{"formula": "Hf₂ZrTe₃H₆", "sg": "No. 8", "xc": "r2SCAN meta-GGA", "volume [A^3/atom]": 14}
{"formula": "SiSn", "sg": "No. 8", "xc": "r2SCAN meta-GGA", "volume [A^3/atom]": 22}
{"formula": "Li3PSe4", "sg": "P-43m", "xc": "HSE06 hybrid DFT", "volume [A^3/atom]": 31}
{"formula": "CsGeSbBr₆", "sg": "No. 149", "xc": "DFT-LDA", "volume [A^3/atom]": 38}
{"formula": "AgAl7", "sg": "C2/m", "xc": "AM05", "volume [A^3/atom]": 16}
{"formula": "Hf₂ZrSe₅S", "sg": "No. 8", "xc": "r2SCAN meta-GGA", "volume [A^3/atom]": 25}
{"formula": "post-perovskite magnesium metagermanate", "sg": "No. 63", "measured": "MgGeO3 (C2/c): volume 10.88 Å³/atom (293 K, diffraction)", "xc": "mBEEF", "volume [A^3/atom]": 9}
{"formula": "Mn₂CoGa intermetallic", "sg": "No. 216", "case": "+2.4% (111) biaxial strain", "xc": "DFT (PBEsol)", "remark": "doubtful", "volume [A^3/atom]": 12}
{"formula": "Zn3WN4", "sg": "I-42m", "xc": "r2SCAN meta-GGA", "volume [A^3/atom]": 12}
{"formula": "hcp Fe", "sg": "P63/mmc", "case": "-0.75% biaxial strain in the (11-20) plane", "measured": "unstrained Fe (Im-3m): volume 11.77 Å³/atom (300 K, diffraction)", "xc": "DFT-LDA", "volume [A^3/atom]": 9}
{"formula": "TaPd₂In intermetallic", "sg": "No. 123", "xc": "DFT (PBEsol)", "volume [A^3/atom]": 16}
{"formula": "K₂Ga₂GeO₆", "sg": "No. 12", "case": "P = 9 GPa", "xc": "r2SCAN meta-GGA", "volume [A^3/atom]": 12}